First-principles data

Ca5Ag4Zn in P4/mmm, (110) face, film 5.2 angstroms in thickness | HSE | work function 2.7 eV
MgZnSn3O8 in Cm, neutral antisite zinc on the tin sublattice (site 2 of 2), 26-atom cell, chemical potentials of the pure elements | r2SCAN+D3(BJ) | defect formation energy 4.7 eV
RuIr in P-3m1, (10-10) face, film 7.0 angstroms in thickness | r²SCAN | surface energy 2.9 J/m2
KSn2Se2S2 in P1 | GGA-PBEsol | mean electron mass 0.68 m_e
calcium stannate (CaSnO3) in Cmcm | r²SCAN | volume 12 Å³/atom; vs measured: CaSnO3 (Pm-3m): volume 10.97 Å³/atom (diffraction)
ordered NaCl0.8Br0.2 in C2/m, (110) face, film 15.1 angstroms in thickness | r²SCAN | surface energy 0.4 J/m2
In4GaTe3Se2 in C2/m, neutral antisite gallium on the indium sublattice (site 1 of 2), 30-atom cell, chemical potentials of the pure elements | PET-OMat-S (machine-learned potential) | defect formation energy 0.2 eV
Pb3S2Se in P2_1/m | GGA-PBEsol | volume 27 Å³/atom
AgInBi in Immm, (001) face, film 17.6 angstroms in thickness | LDA (remark: doubtful) | density of states within about 0.2 eV of the Fermi level 0.440 states/eV per atom
Ba2NiOsO6 in Fm-3m, rubidium dopant on a barium site, 1 in every 8 substituted | GGA-PBEsol | substitution energy 3.2 eV
TlBr2I in P6_3/mmc, sulfur dopant on an iodine site, 1 in every 8 substituted | SCAN+rVV10 | net spin moment of the cell 1 μB | largest spin moment on one atom 0.456 μB
Bi2AsTe in R-3m, (10-10) face, film 3.9 angstroms in thickness | v2-sregTM | work function 4.7 eV
CuCo2As2O8 in P-1, antimony dopant on an arsenic site, 1 in every 8 substituted | r²SCAN | largest spin moment on one atom 2.645 μB
Sc10In3Te3 in P-62m, neutral Sc vacancy (next to 3 In, 10 Sc and 2 Te), 32-atom cell | r²SCAN | largest shift of a host atom 0.218 Å
FeTi2Si2 in C2/m, (010) face, film 7.5 angstroms in thickness | r²SCAN (remark: doubtful: the cells may be in different spin or electronic states, so their differences needn't come from the stated change) | surface energy 2.4 J/m2
sodium hexafluorogallate (Na3GaF6) in R-3, germanium dopant on a gallium site, 1 in every 4 substituted | PBEsol+D3(BJ) (remark: doubtful: it includes the strain energy of another functional's geometry) | substitution energy 2.7 eV